Computed values

compound, space group, experiment, theory, result
GaN3NaTa, P6_3mc, -, HSE06, calculated minimum direct band gap 2.26 eV
AlGaS3, Cmc2_1, -, r2SCAN+rVV10, calculated minimum direct band gap 3.02 eV
half-Heusler NbRhSn, -, -, HSE06, calculated minimum direct band gap 1.54 eV; calculated SOC-corrected band gap 1.28 eV
Sr2Sb2O7, Fd-3m, -, HSEsol, calculated minimum direct band gap 0.28 eV; density 6.12 g/cc; energy above the convex hull of competing phases 84 meV atom⁻¹
ordered Ga0.2Al0.8As, Cmc2_1, -, HSE06, calculated minimum direct band gap 2.31 eV; calculated SOC-corrected band gap 2.17 eV
ordered Mg0.25Zn0.75Te0.25S0.75, R3m, -, r2SCANh, calculated minimum direct band gap 1.50 eV; calculated SOC-corrected band gap 1.20 eV; density 4.09 g/cc; energy above the convex hull of competing phases 75 meV atom⁻¹
RbNaSnGeO5, P21/c, -, r2SCANh, calculated minimum direct band gap 3.73 eV; calculated SOC-corrected band gap 3.73 eV; density 4.23 g/cc
ordered Mg0.25Zn0.75Te, I-42m, "Mg0.25Zn0.75Te (alloy, F-43m): band gap = 2.4 eV (UV-vis-NIR transmittance)", HSE06, calculated minimum direct band gap 2.40 eV; calculated SOC-corrected band gap 2.09 eV